DFT results

Q: What does hybrid DFT (HSE06) give for cubic ordered Ga0.25Al0.75As (P-43m, no. 215) ((001) plane strained biaxially by -3%)?
A: The calculated band gap is 1.86 eV.
In the lab, unstrained Ga0.25Al0.75As (alloy, F-43m) shows a band gap of 2.0 eV (300 K, indirect, Schottky barrier photoresponse).

Task: estimate the hybrid DFT (HSE06) result for BaSiF6 (R-3m).
Answer: calculated band gap 10.16 eV

Q: What does DFT (PBEsol) give for HfPbGe2O8 (Cmmm)?
A: The polycrystalline transverse sound velocity is 3.429 km s⁻¹ and the ΘD (elastic) is 508.0 K.

Q: What does rev-vdW-DF2 give for trigonal TaSnSSe3 (P3m1, no. 156)?
A: The lowest optical-branch frequency at the BZ center (negative for an imaginary mode) is 22.86 cm^-1.

Task: estimate the DFT (PBEsol) result for Pb4Zr3O10 (I4/mmm).
Answer: formation energy -2.29 eV/atom

Task: estimate the DFT (r2SCAN) result for AgHg2BSe2S2 (Pmn21) (remark: without LO-TO splitting).
Answer: highest phonon wavenumber at q = 0 (without LO–TO splitting) 648 cm^-1

Q: What does hybrid DFT (HSE06) give for orthorhombic Cu2SnS2Se (Imm2, no. 44)?
A: The mean atomic volume is 21.4 Å3/atom.

Task: estimate the DFT (PBEsol) result for alpha-ditantalum carbide (+2.4% shear deformation between [11-20] and [1-100]) (remark: doubtful).
Answer: average band velocity magnitude at EF 4.017 10⁵ m/s

Task: estimate the WC result for monoclinic Sr2CrNbO6 (C2/m, no. 12) (at 4 gigapascals) (remark: not the ground state).
Answer: net magnetic moment μ 0.30 μB/atom

Task: estimate the DFT (PBEsol) result for tetragonal RbMg4Sb3 (P4/mmm, no. 123) (at 2 gigapascals).
Answer: mean atomic volume 28.4 Å3/atom

Q: What does DFT-LDA give for IrGa2 (Fm-3m)?
A: The formation energy is -0.37 eV/atom.

Task: estimate the AM05 result for AgInSn (P63mc).
Answer: mean atomic volume 23.8 Å3/atom

Q: What does DFT-LDA give for monoclinic Ir4Cu5Pd (P2/m, no. 10)?
A: The density of states N(E) averaged over approximately EF ± 0.4 eV is 0.661 states/eV per atom and the enthalpy of mixing ΔH_mix from the R-3m end members Ir2Pd3 and Ir2Cu3 is -32.32 meV per atom.

Task: estimate the GFN1-xTB (tight binding) result for orthorhombic Ti4N3 (Cmmm, no. 65) (uniaxial [010] strain of -2.25%, laterally clamped).
Answer: strain-induced change in total energy 4.804 meV per atom and uniaxial stress (tension positive) -6.709 GPa

Q: What does DFT (PBEsol) give for NiAs-type magnesium telluride?
A: The calculated minimum direct band gap is 1.958 eV.
Experiment gives MgTe (F-43m) a band gap of 3.6 eV.

Q: What does PET-MAD-S 1.6 (machine-learned potential) give for trigonal ordered Cd0.25Hg0.375Zn0.375Se (P3m1, no. 156)?
A: The elastic stiffness constant C44 is 15.56 GPa, the ν (Hill average) is 0.342, the longitudinal sound velocity vl (polycrystalline) is 3.419 km s⁻¹, the polycrystalline transverse sound velocity is 1.674 km s⁻¹ and the ΘD (elastic) is 187.1 K.